Compound & Symmetry & Case & experiment & Method & Mean atomic volume [Å3/atom] \\
\hline
rhombohedral Ga$_{2}$SeS & R3m, rhombohedral & - & - & DFT-LDA & 22 \\
MgCNi3 & Pm-3m & -1.2% biaxial strain in the (001) plane & - & PET-OMat-S (machine-learned potential) & 11 \\
hexagonal Cu$_{2}$TaTi & P$\bar{6}$m2, hexagonal & - & - & DFT (PBE) & 15 \\
Heusler ScPd2In & Fm-3m & - & - & DFT-LDA & 16 \\
Al & Fm-3m & -1% uniaxial strain along [001] & unstrained Al (Fm-3m): volume = 16.41 Å³/atom (diffraction) & r2SCAN meta-GGA & 16 \\
orthorhombic NbTiSiGe & Cmm2, orthorhombic & - & - & DFT (PBEsol) & 15 \\
B3 ZnO & - & +1.2% biaxial strain parallel to (001) & unstrained ZnO (P63mc): volume = 11.80 Å³/atom (diffraction) & PBE+D3 & 12 \\
rhombohedral WVCS & R3m, rhombohedral & - & - & RPBE & 13 \\